r2SCAN+rVV10 run on La₄Ge₂Bi (space group #122) finished: volumetric mass density = 7.02 g/cc, formation energy ΔE_cp relative to the most competing phases = 19 meV per atom, cohesive energy = 4.96 eV atom⁻¹, total density of states (TDOS) at E_F = 0.75 per eV per atom
r2SCAN run on FeCo₂ (112̄0) surface (space group #164) finished: surface energy γ = 2.57 J m-2
HSE06 run on Sc₇TaW₁₂O₄₈ (space group #1) finished: calculated E_g^dir = 0.62 eV
r2SCAN run on Sc₂Rh (space group #139) finished: magnetic moment per atom = 0.37 Bohr magnetons per atom
r2SCAN+rVV10 run on BiThTe (space group #129) finished: magnetic moment per atom = 0.00 Bohr magnetons per atom
a learned potential (on structures that it relaxed and DFT didn't) run on cubic LaAlO3 (space group Pm-3m), ion: Cu, by: interstitial, directions: 1 finished: lowest barrier to long-range interstitial Cu migration from a machine-learned interatomic potential = 1.06 eV
r2SCAN run on Nb₂RuB₂ (space group #128), Heᵢ finished: E_b of one added He atom = -5.17 eV, effective volume of one added helium atom = 4.4 Å³, ΔM_tot of the cell on adding one He atom = 0.00 μB
r2SCAN+rVV10 run on Ti5TaN6 (space group C2/m) finished: E_f = -1.90 eV atom⁻¹
r2SCAN+rVV10 run on Hg8Cd7NbTe8Se8 (space group P1) finished: calculated VBM–CBM gap = 0.00 eV
DD-r2SCANH with spin-orbit coupling run on thortveitite-type Y₂Si₂O₇ finished: minimum direct energy gap less the fundamental gap with the dielectric-dependent hybrid DD-r²SCANH = 0.00 eV
r2SCAN run on Co₂GaGe₂ (space group #164) finished: magnetic moment per atom = 0.00 Bohr magnetons per atom
optB86b-vdW run on PbSnS₂ (space group #26) finished: atomic volume = 25.2 Å³/atom
r2SCAN run on Zr₃Si₂ (211) surface (space group #127) finished: work function = 3.69 eV
r2SCAN+rVV10 run on HfSn₁₅H₆₄ (100) surface (space group #1) finished: surface energy γ = 0.08 J m-2
r2SCAN0 run on Sr₇PdSn₈F₄₈ (space group #225) finished: E_f = -3.26 eV atom⁻¹
HSE06 run on YBi₂O₄Cl (space group #123) finished: calculated E_g^dir = 2.79 eV, calculated band gap including spin-orbit coupling = 2.20 eV; vs expt.: band gap 2.5 eV (powder, diffuse reflectance)